DFT results

When the (100) surface of Y3GeTe2 [Immm] (6.3 Å film) is calculated with HSE06, the calculated energy gap is 0.00 eV. When a (001)-oriented surface of RhPt₂ [I4₁/amd] (11.6 Å film) is calculated with WC, the calculated energy gap is 0.00 eV. We ran HSEsol on a (110)-oriented surface of TaOsSb [F4̄3m] (10.9 Å film) and found that its calculated energy gap is 0.21 eV. When the (010) surface of FeCo3Pd3 [Imm2] (5.3 Å film) is calculated with HSE06, the calculated energy gap is 0.00 eV. We ran HSE06 on AlBiS₂ [P1̄] and found that its calculated energy gap is 0.00 eV. When a (110)-oriented surface of Ag₄SbSe₄ [C2/m] (14.7 Å film) is calculated with PBEsol, the calculated energy gap is 0.00 eV. We ran rMS-RPBEl on KMoPO₅Cl [P4/nmm] and found that its calculated energy gap is 1.05 eV. We ran PBEsol+D3 on lutetium oxyselenide (Lu₂O₂Se) [P3̄m1] and found that its calculated energy gap is 2.03 eV. When an ultrathin sheet of germanium diiodide (GeI₂) [R3̄m] (1 layer) is calculated with rVV10, the calculated energy gap is 2.13 eV. As measured, bulk GeI2 (P-3m1) has a band gap of 2.59 eV (optical measurement). When a (111)-cut slab of tantalum dihydride (TaH₂) (about 10 Å thick, with Cl for the outermost H) is calculated with HSE12, the calculated energy gap is 0.00 eV. We ran PBEsol+DMFT on an ultrathin sheet of titanium monotelluride (TiTe) [P4/nmm] (1 layer) and found that its calculated energy gap is 0.00 eV. We ran N12 on a (112̄0)-oriented surface of MgRh₄Zn₃ [R3̄m] (10.6 Å film) and found that its calculated energy gap is 0.00 eV. We ran HSE12s on a (112̄0)-oriented surface of Rh₂Sn₃ [P6₃/mmc] (4.2 Å film) and found that its calculated energy gap is 0.00 eV. We ran HSE06 on the (11-20) surface of IrCo3Ni2 [P3m1] (7.7 Å film) and found that its calculated energy gap is 0.00 eV. When a (110)-oriented surface of LaYAuZn [P4mm] (5.1 Å film) is calculated with r2SCAN+SOC, the calculated energy gap is 0.00 eV. We ran HSE06 on TiAl₅ [Cmmm] and found that its calculated energy gap is 0.00 eV. We ran HSE06 on an ultrathin sheet of GST124 (GeSb₂Te₄) [Pbam] (2 layers) and found that its calculated energy gap is 0.65 eV. We ran r2SCAN on a (101)-oriented surface of NbV₅W₄ [P4/mmm] (12.0 Å film) and found that its calculated energy gap is 0.00 eV. When the (110) surface of VNi5 [C2/m] (12.5 Å film) is calculated with r2SCAN, the calculated energy gap is 0.00 eV. We ran r2SCAN+SOC on Y₂AuCuSi₂ [P6̄m2] and found that its calculated energy gap is 0.00 eV. When a (010)-oriented surface of RbHg₂InTe₄ [I222] (4.4 Å film) is calculated with HSE06, the calculated energy gap is 2.80 eV. We ran HISS+SOC on Rb₂CdSbH [P2₁/m] and found that its calculated energy gap is 2.21 eV. When LiBa₂AlS₄ [P2₁/m] is calculated with HSE03, the calculated energy gap is 3.00 eV. We ran HSE06 on a (001)-oriented surface of In₂SnO₅ [Cmcm] (5.2 Å film) and found that its calculated energy gap is 2.24 eV.